First-principles data

Formula, Symmetry, measured, Theory, Result
Ca1 Y3 Zn2, "P4/mmm, tetragonal", -, r²SCAN, volume-normalised absorption cross-section of a small spherical particle in water over 400–700 nm 26 μm²/μm³; volume-normalised absorption cross-section of a small spherical particle in water over 700–1350 nm 6.0 μm²/μm³
CmOCl, P4/nmm, -, HSE06, calculated energy gap 5.33 eV
RhPt2Cu, I4/mmm, -, r²SCAN, volume-normalised absorption cross-section of a small spherical particle in water over 400–700 nm 10 μm²/μm³; volume-normalised absorption cross-section of a small spherical particle in water over 700–1350 nm 2.2 μm²/μm³
Au1 Pt7, "Fm-3m, cubic", -, r²SCAN, elastic stiffness C11 301 GPa; elastic stiffness C12 233 GPa; elastic stiffness C44 72.9 GPa
Ge2 V2 Y1, "I4/mmm, tetragonal", -, r²SCAN, d ln μ/d ln V of the magnetic moment μ 5.81; inverse volume compressibility 101 GPa
L21 Fe2TiSn, -, volume = 13.96 Å³/atom (diffraction), r²SCAN, mean atomic volume 14.4 A^3/atom
Au1 Cl4 Rh1, "C2/c, monoclinic", -, r²SCAN+rVV10, electron m* at 5° relative to [10−1] 2.9 m_e; electron effective mass along [010] 8.5 m_e; electron m* at 11° relative to [101] 12 m_e
Au1 Nb1 Pt1 Zn1, "P4mm, tetragonal", -, r²SCAN, D(E_F) with spin-orbit interaction 0.50 per eV per atom